Calculated properties

| Compound | Symmetry | System | Theory | Remark | Result | experiment |
|---|---|---|---|---|---|---|
| intermetallic TiMo4Co | C2/m, #12 | - | GGA-PBEsol | - | net moment 0.27 μB per atom | - |
| 6H-Ba4Ta2O9 | P6_3/m, #176 | +2.4% uniaxial strain along [1-100] | HSE | - | mean transverse strain -0.851 % | - |
| Ni7AlGe2 | I4/mmm | +1.5% biaxial strain in the (001) plane | LDA | - | calculated band gap 0.00 eV | - |
| C4H2N2O4 | P2_1/c, #14 | at 1.5 GPa | r²SCAN+D3(BJ)-ATM | - | volume 9.1 Å³ per atom | C4H2N2O4 (P21/c) at ambient pressure: volume 10.12 Å³/atom (293 K, diffraction) |
| CaTiNb2O8 | I-4m2 | - | HSE | - | onset of strong absorption (10 per μm) 4.355 eV; reflectance at 589 nm 13.43 %; refractive index at 589 nm 2.157; extinction coefficient at 589 nm 0.000; refractive index at 193 nm 2.387; extinction coefficient at 193 nm 0.595 | - |
| intermetallic Mn2Ga5 | P4/mbm, #127 | +2.4% biaxial strain in the (110) plane | PBEsol+DMFT | - | largest lasting moment of a d shell in the paramagnet 2.192 μB; largest instantaneous moment of a d shell 2.767 μB | - |
| ordered Cd0.5Zn0.5S0.5Se0.5 | R3m, #160 | - | r²SCAN | - | volume 24.0 Å³ per atom | - |
| ordered CdSnP0.5Sb1.5 | C2, #5 | - | MACE-MPA-0+D3(BJ) (machine-learned potential) | - | volume 31.7 Å³ per atom | - |
| Cd2AlBiO6 | R3 | - | GW (G0W0@r²SCAN) | - | calculated smallest direct gap 1.981 eV | - |
| intermetallic Ir2CoNiAl4 | P4mm, #99 | - | PBEsol+DMFT | - | largest lasting moment of a d shell in the paramagnet 0.356 μB; largest instantaneous moment of a d shell 1.357 μB; mass enhancement of the quasiparticles 1.458 | - |
| Ru2RhNi2Ga5 | R-3m | - | r²SCAN | - | reflectance at 589 nm 48.60 %; refractive index at 589 nm 2.672; extinction coefficient at 589 nm 2.704; refractive index at 193 nm 2.458; extinction coefficient at 193 nm 2.211 | - |
| rubidium indium bismuth hydride RbInBiH | R3m, #160 | - | PET-OMAD-S (machine-learned potential) | without LO-TO splitting | top optical phonon 1350 cm⁻¹ | - |